First-principles data

PET-OMat-S (machine-learned potential) predicts that the (001) surface of Ta2VC3 [Immm] (14.0 Å film) has a γ_surf of 2.9 J/m^2.
r2SCAN+D3(BJ) gives a freestanding sheet of ZrPtS2Se2 [Pm] (2-layer) (remark: doubtful) an electron affinity χ of 5.0 eV.
PBE predicts that HfSi [P63/mmc] has an average volume per atom of 20 Å^3/atom. In experiments on HfSi (Pnma), the volume is 16.97 Å³/atom (diffraction).
PBEsol gives the (11-20) surface plane of ordered In0.8Ga0.2As [R3m] (8.5-Å-thick slab) a VBM depth below vacuum of 4.9 eV.
PET-MAD-S 1.6 (machine-learned potential) gives HfTiCSi [Pmc21] an average volume per atom of 13 Å^3/atom.
r2SCAN predicts that a neutral Ga vacancy in BaPtZnGa [R3m] (32-atom cell) has a density of states within about 0.4 eV of the Fermi energy of 0.486 states/eV per atom.
MACE-MPA-0 (machine-learned potential) predicts that the (11-20) surface of BaS [P63/mmc] (4.4 Å film) has a γ_surf of 0.4 J/m^2.
PBEsol predicts that the (0001) surface plane of beta-silicon nitride [P63/m] (4.4-Å-thick slab) has an electron affinity χ of 4.6 eV. In the lab, Si3N4 (amorphous) shows an electron affinity of 2 eV.
PET-OMat-S+D3(BJ) (machine-learned potential) predicts that the (11-20) surface plane of ordered Cd0.25Zn0.75S [P3m1] (9.8-Å-thick slab) has a γ_surf of 0.6 J/m^2.
r2SCAN predicts that ZrMo2 [I41/amd] (under -0.8% of biaxial strain in the (001) plane) has a density of states within about 0.4 eV of the Fermi energy of 0.580 states/eV per atom.
PBEsol predicts that the (010) surface plane of Al5InP3As3 [Cm] (12.0-Å-thick slab) has an electron affinity χ of 4.4 eV.
r2SCAN predicts that MoN [P63/mmc] has a heat of formation of -0.5 eV per atom. Experimentally, MoN (phase not stated) has a formation enthalpy of -70 kJ/mol.
optB88-vdW predicts that a freestanding sheet of ScGe2SbS5 [P3m1] (2-layer) (remark: doubtful) has an E_vac − EF of 6.5 eV.
PET-OMAD-S (machine-learned potential) gives CaAs3 [C2/m] a bulk modulus B0 of 46 GPa.
EAM (force field) predicts that the (10-11) surface plane of AuAg2 [P-3m1] (4.8-Å-thick slab) has a γ_surf of 0.9 J/m^2.
LDA gives the (11-20) surface of PbSnSe2 [R-3m] (8.7 Å film) an electron affinity χ of 4.0 eV.
PET-OMAD-S (machine-learned potential) predicts that a neutral C vacancy in Nb2AlC MAX phase [P63/mmc] (32-atom cell, from the pure elements) has a defect formation enthalpy ΔHf of 2.5 eV.
RPBE gives chromium(II) fluoride [P21/c] a maximum spin magnetic moment on a single atom of 3.487 Bohr magnetons. Experiment gives it an ordered moment of 4 μB (distorted rutile, for Cr).
r2SCAN predicts that Al2B4PN5 [C222] has a heat of formation of -0.9 eV per atom.
RPBE predicts that the (100) surface of BaZnPF [P4/nmm] (6.3 Å film) (remark: doubtful: it includes the strain energy of another functional's geometry) has a γ_surf of 0.5 J/m^2.
PBEsol predicts that the point defect F_O (next to 2 Ti) in tetragonal lead titanate (substitution level 1/18) has a lattice parameter along the a axis of 3.926 Å, a c of 4.046 Å, an average nearest-neighbor distance at the 2-coordinate dopant site of 2.100 Å and a ΔV/V (per-atom volumes) of -1.701 %.
r2SCAN gives the point defect V_Si^0 (site 2 of 9) in ordered Ge0.1Si0.9 [Cm] (calculated in a cell of 30 atoms) an average outward breathing displacement of the defect's nearest neighbours of -0.119 Å and a maximum displacement of a host atom from its unrelaxed position of 0.153 Å.
PBE predicts that a slab model of the (0001) surface of ruthenium (t ≈ 9 Å, outermost Ru atoms replaced with Pd) has a density of states within about 0.2 eV of the Fermi energy of 1.094 states/eV per atom.
SCAN gives the (11-20) surface of Ga2AlP2As [P3m1] (4.0 Å film) a calculated energy gap of 2.2 eV.